With r2SCAN+rVV10, we obtain for chalcopyrite-type SnZnSb2 a modulus of rigidity of 27 GPa and an E of 69 GPa. Calculations on MgSO4 (space group #82) with HSE06 yield a cell volume per atom of 17.6 Å³/atom. In the lab, MgSO4 (Pnma) shows a volume of 11.30 Å³/atom (4 K, diffraction). Calculations on WLi2O4(IV) with PBE yield a mass per unit volume of 5.93 g/cm³, an energy relative to competing phases of 32 meV atom⁻¹ and a cohesion energy of 5.67 eV per atom. With r2SCAN+D3, we obtain for HfCdTeO6 (space group #146) a net spin moment of 0.00 μ_B/atom. Calculations on Ta2HgO6 (space group #136) with r2SCAN yield a net spin moment of 0.00 μ_B/atom. With r2SCAN+rVV10, we obtain for NbO2Br (space group #40) an exfoliation energy of 15.5 meV Å⁻² and an E_vac − E_CBM of the isolated layer of 5.50 eV. Calculations on BiY2 (space group #139) with r2SCAN yield a mass per unit volume of 7.19 g/cm³, an energy relative to competing phases of 28 meV atom⁻¹, a cohesion energy of 4.25 eV per atom and a density of states at the Fermi energy of 0.79 per eV per atom. Calculations on ZnBe3Zr2 (space group #194) with r2SCAN yield an enthalpy of formation of -0.16 eV per atom.